r2SCAN meta-GGA gives rhombohedral Ra2Pb(AsO4)2 [R-3m, rhombohedral] a net magnetic moment μ of 0.00 μ_B/atom.
r2SCAN+rVV10 predicts that Bi3O2Se3 [I4/mmm] has a net magnetic moment μ of 0.00 μ_B/atom.
r2SCAN meta-GGA predicts that cubic intermetallic WRu2Zn [Fm-3m, cubic] has a net magnetic moment μ of 0.00 μ_B/atom.
r2SCAN meta-GGA gives cubic intermetallic FeCo7 [Im-3m, cubic] a net magnetic moment μ of 2.04 μ_B/atom.
HSE06 hybrid DFT predicts that rhombohedral LiNO3 [R-3c, rhombohedral] has a net magnetic moment μ of 0.00 μ_B/atom.
r2SCAN meta-GGA gives tetragonal NdCo9Si4 (neodymium cobalt silicide) [I4/mcm, tetragonal] (remark: 4f moments left out) a net magnetic moment μ of 0.72 μ_B/atom. When it is measured, the saturation moment per atom is 0.251 μB (2 K, magnetisation at 6 T).
r2SCAN meta-GGA predicts that rock salt RbI has a net magnetic moment μ of 0.00 μ_B/atom.
rev-vdW-DF2 gives rhombohedral ScCl (scandium chloride) [R-3m, rhombohedral] (remark: the magnetic order is undecided) a net magnetic moment μ of 0.37 μ_B/atom.
r2SCAN meta-GGA gives orthorhombic CaBi4O9 (calcium bismuth oxide) [Cmc2_1, orthorhombic] a net magnetic moment μ of 0.00 μ_B/atom.
r2SCAN+rVV10 predicts that MnGa4 [Im-3m] has a net magnetic moment μ of 0.00 μ_B/atom.
r2SCAN+U gives LiCa3Co16O32 [P1] (remark: the magnetic order is undecided) a net magnetic moment μ of 0.02 μ_B/atom.
r2SCANh gives triclinic SrCd15Be8O24 (strontium cadmium beryllium oxide) [P1, triclinic] a net magnetic moment μ of 0.00 μ_B/atom.